Calculated properties

crystal; symmetry; functional; remark; result; observed
Au1 Ga1 O5 Pd2; Pm; r²SCAN; -; computed E_gap 0.00 eV; -
Ba4 F1 Mn2 O11 Sb1 Ta1 (114); I4mm; r²SCAN; -; surface energy per unit area 1.14 J/m^2; -
Ni3(PO4)2; R-3m; r2SCANh; -; ΔEf -2.02 eV/atom; -
LaMnRhO4; P3; r2SCAN+U; the magnetic order is undecided; "largest atomic magnetic moment 4.18 Bohr magnetons; magnetic polarization J 0.08 T; ferromagnetic stabilization energy relative to the lowest competing magnetic order -81 meV per magnetic atom"; -
Cr1 S2 Se6 Ti3; P-3m1; r2SCAN+rVV10; -; "relative volume change on filling with magnesium 13.0 %; V_avg for Mg intercalation 0.96 V; mean binding energy of magnesium atoms in the host's interstices 1.91 eV; energy above the convex hull of competing phases when fully loaded with magnesium 113 meV/atom; Mg insertion capacity 137 mAh/g; magnesium uptake in atoms per formula unit 2"; -
Mn2WN3; Cm; r²SCAN; -; "largest atomic magnetic moment 3.64 Bohr magnetons; magnetic polarization J 0.00 T; ferromagnetic stabilization energy relative to the lowest competing magnetic order -284 meV per magnetic atom"; -
SrMnO2(SO4); P-1; r2SCAN+U; -; ΔEf -2.21 eV/atom; -
Co2PdPtGe2; Amm2; r²SCAN; -; "shear modulus μ 34 GPa; Young's modulus of elasticity 96 GPa"; -
Al2 Mg1 O6 Si1; Cmcm; r²SCAN; -; "density 3.62 g/cm3; ΔE vs. competing phases 46 meV/atom; cohesive energy 6.20 eV/atom"; -
Zn2Ti2O5; Cm; r2SCAN+U; the magnetic order is undecided; "largest atomic magnetic moment 0.18 Bohr magnetons; magnetic polarization J 0.00 T; magnitude of the spin polarization at the Fermi level 25 %; ferromagnetic stabilization energy relative to the lowest competing magnetic order 0.0 meV per magnetic atom"; -
Ag4 As3 Zr1; P2_1/m; r2SCAN+rVV10; -; average volume per atom 18.2 A^3/atom; -
Bi1 O6 Y3; P2_1; r2SCAN+rVV10; -; average volume per atom 15.2 A^3/atom; -
Fe1 Ge1 Sc1 Se5; P2_1/m; r2SCAN+rVV10; -; average volume per atom 24.4 A^3/atom; -
P2 Zn3; I-42d; the learned potential PET-MAD, at its own relaxed structure and not DFT's; -; "MLIP-relaxed volume 18.04 A^3/atom; MLIP formation energy (MLIP-relaxed structures) -0.227 eV/atom; energy relative to competing phases from a machine-learning potential at its own optimized geometries 67 meV/atom"; P2 Zn3 (P42/nmc): volume = 18.59 Å³/atom (diffraction), formation enthalpy = -173 kJ/mol, or -0.359 eV per atom (give or take 0.022, from black phosphorus, at 298 K, from electromotive forces of galvanic cells)
Ge1 Ir2 O7; C2/c; r²SCAN; -; net magnetization 0.00 μB per atom; -
Mn1 N4 Pr1 Zn3; P2/m; r²SCAN; -; ΔEf -0.46 eV/atom; -
O5 Sr4 Zn1; C2/m; r²SCAN; -; computed direct gap Eg^dir 3.01 eV; -
Br6 C1 Cs7 N1; P1; r²SCAN; -; K0 15 GPa; -
Fe1 O2 Rb1; P2_1/c; r2SCAN+U; -; net magnetization 0.00 μB per atom; -
AgAlO2; Pna21; r²SCAN; -; average volume per atom 12.7 A^3/atom; volume = 12.73 Å³/atom (diffraction)
Cr1 O6 Sc2 Zn1; P-1; r2SCAN+U; -; average volume per atom 11.0 A^3/atom; -
BaBe(BF4)F3; P21; G₀W₀@r2SCAN; -; computed difference between the direct and fundamental G0W0 band gaps without excitonic effects 0.03 eV; -
C4 Ga5; P-1; r²SCAN; -; net magnetization 0.00 μB per atom; -
Ni1 Ti2 Zr1; Cmcm; r²SCAN; -; ΔEf -0.19 eV/atom; -